First-principles data

Within HSE06+D3(BJ), S substituting for Se in 1T-VSe2 (P-3m1) (1 in 18) (remark: doubtful: the cells may differ in a second way, such as a distortion that only some of them made, so their differences needn't come from the stated change) is found to have a density of states within about 0.4 eV of the Fermi energy of 0.184 states/eV per atom, a spin polarisation of the electronic states near the Fermi level of 28.71 %, a net spin magnetisation per cell of 10.3 μB and a largest local magnetic moment (spin contribution) of 1.448 μB. Within MACE-MPA-0 (machine-learned potential), a tin dopant on a germanium site (Sn_Ge) in alpha-germanium(II) telluride (site fraction 1/27) is found to have a substitution energy of -0.3 eV. A germanium dopant on a carbon site (Ge_C) (site 1 of 3) in Zr6C5 (C2/m) (site fraction 1/15) was studied in LDA (remark: doubtful: it includes the strain energy of another functional's geometry), where its substitution energy equals 2.5 eV. the Fr2NbSeBr5(100) surface (I4mm) (11.3 Å thin film) was studied in HSE06, where its E_vac − E_CBM equals 4.3 eV. Within PBEsol, the Fe4Co3Pd(100) surface (I4/mmm) (7.7 Å thin film) (remark: doubtful: the cells may differ in a second way, such as a distortion that only some of them made, so their differences needn't come from the stated change) is found to have a largest local magnetic moment (spin contribution) of 2.891 μB. A neutral V vacancy in Zr2V3Al (R-3m) (24-atom cell) was studied in HSE06, where its density of states within about 0.4 eV of the Fermi energy equals 0.938 states/eV per atom. Within HSE06, the Rb2KAs(11-20) surface (P6_3/mmc) (14.6 Å thin film) is found to have a γ_surf of 0.3 J m-2. Within PBEsol, La2FeNiGe4 (Amm2) is found to have a density of states within about 0.4 eV of the Fermi energy of 0.731 states/eV per atom, a spin polarisation of the electronic states near the Fermi level of -23.62 % and a largest local magnetic moment (spin contribution) of 0.792 μB. the TaRh2(100) surface (Cmmm) (3.9 Å thin film) was studied in LDA (remark: doubtful: it includes the strain energy of another functional's geometry), where its γ_surf equals 3.2 J m-2. Within r²SCAN+SOC, a cadmium dopant on a tin site (Cd_Sn) (5-fold site) in Ca2Pt4AuSn3 (C222) (site fraction 1/9) is found to have a density of states within about 0.4 eV of the Fermi energy of 0.399 states/eV per atom. Within PBEsol, the VW2(001) surface (I4/mmm) (18.5 Å thin film) is found to have a theoretical Eg of 0.0 eV. Within HSE06+D3(BJ), VSn2TaTe8 (P2/m) is found to have a theoretical Eg of 0.0 eV. the Mn3Cu4Ge2(10-10) surface (P-62m) (6.0 Å thin film) was studied in r2SCAN, where its γ_surf equals 1.3 J m-2. Within PBEsol, AgAu3Al4S2Te6 (P1) is found to have an enthalpy of formation of -0.3 eV atom⁻¹. Ca2CoMoO6 (I4/m) was studied in r2SCAN, where its density of states within about 0.4 eV of the Fermi energy equals 0.181 states/eV per atom and its largest local magnetic moment (spin contribution) equals 2.673 μB. Within LDA, an antimony dopant on a sulfur site (Sb_S) (next to 2 Hg and 2 Zn) in HgZn2S3 (Cm) (site fraction 1/15) (remark: doubtful: the moment doesn't fit the electron count, so bands are partly filled on this k-mesh) is found to have a net spin magnetisation per cell of 0.828 μB and a largest local magnetic moment (spin contribution) of 0.293 μB. A cadmium dopant on a titanium site (Cd_Ti) in NiAs-type titanium(II) selenide (P6_3/mmc) (site fraction 1/18) was studied in SOGGA11, where its substitution energy equals 3.0 eV. Within optB88-vdW, ZrTiPd2 (P4/mmm) is found to have a V/N of 17 Å³/atom. Within HSE06, a (110)-oriented slab of ScAu (roughly 14 angstroms thick) is found to have a density of states within about 0.2 eV of the Fermi energy of 0.630 states/eV per atom. The (010) surface of Cs2OsO2F4 (C2/m) (9.5 Å film) was studied in vdW-DF-cx, where its theoretical Eg equals 0.7 eV. Within r²SCAN+rVV10, a nickel dopant on an aluminum site (Ni_Al) in orthorhombic silver aluminium oxide (site fraction 1/8) is found to have a theoretical largest gap near EF of 1.049 eV and a theoretical HOMO-LUMO gap of 1.049 eV. In experiments on undoped AgAlO2 (Pna21), the band gap is 2.83 eV. Within rev-vdW-DF2, a (010)-oriented slab of NbW2Mo (~9 Å thick, indexed on the ordered crystal's axes) is found to have a density of states within about 0.2 eV of the Fermi energy of 0.696 states/eV per atom. A neutral copper interstitial defect (Cu_i) in In8P3As4Sb (R3m) (48 atoms/cell) was studied in r2SCAN, where its maximum host-atom displacement Δr_max equals 0.118 Å. Y4N2S2Se (C2/m) was studied in r2SCAN, where its V/N equals 22 Å³/atom. A (11-20)-oriented slab of PtFeO2 (~8 Å thick, indexed on the ordered crystal's axes, outermost Fe replaced by Ni) was studied in PBEsol, where its work function φ equals 4.8 eV. Within r²SCAN+D3(BJ), Cu3In (P6_3/mmc) is found to have a density of states within about 0.2 eV of the Fermi energy of 0.306 states/eV per atom. A magnesium dopant on a scandium site (Mg_Sc) (11-fold site) in Sc4Ir2Au (R-3m) (site fraction 1/16) was studied in r²SCAN-L, where its density of states within about 0.4 eV of the Fermi energy equals 0.573 states/eV per atom. Within r2SCAN, the Ba5Mg(100) surface (C2/m) (13.6 Å thin film) is found to have a density of states within about 0.2 eV of the Fermi energy of 1.611 states/eV per atom. A neutral zinc antisite on the tellurium site (Zn_Te) (site 2 of 5) in Zn6SeTe5 (Pm) (24-atom cell, μi = μi(pure element)) was studied in r²SCAN+SOC (remark: doubtful: it includes the strain energy of another functional's geometry), where its E_f equals 3.6 eV. the CaScSe2(100) surface (P4/nmm) (9.9 Å thin film) was studied in vdW-DF3-opt2, where its work function φ equals 3.2 eV. A neutral rhodium monovacancy (V_Rh) in YSc2RhAl3Si2 (Amm2) (36-atom cell, μi = μi(pure element)) was studied in HSE06 (remark: doubtful: it includes the strain energy of another functional's geometry), where its E_f equals 4.3 eV. Within r2SCAN, the anti-post-perovskite V3PN(110) surface (8.8 Å thin film) is found to have a density of states within about 0.2 eV of the Fermi energy of 0.808 states/eV per atom.